1. Li2SiTe3 (Imm2): optB88-vdW (remark: doubtful: the gap is so narrow that the bands may be crossed or inverted) calculated band-gap energy 0.12 eV
2. CuBSeS (P-4), (2,2) superlattice: evGW0@PBEsol calculated band-gap energy 2.22 eV
3. ZnSiSbAs (I212121), (1,1) superlattice: HSE calculated band-gap energy 1.07 eV
4. Cu2ScLuSi2 (P-6m2), (2,2) superlattice: GGA-PBEsol calculated band-gap energy 0.00 eV
5. SrMgCoGa2 (P4/mmm): HSE calculated band-gap energy 0.00 eV
6. Cu2SnIn (P-3m1), (2,2) superlattice: optPBE-vdW calculated band-gap energy 0.00 eV
7. GaAlCo2Ge2 (P21/c), (2,2) superlattice: r²SCAN calculated band-gap energy 0.00 eV
8. CoLaGe3 (I4mm): PBEsol+DMFT calculated band-gap energy 0.00 eV; vs experiment: band gap = 0 eV (a metal, no gap)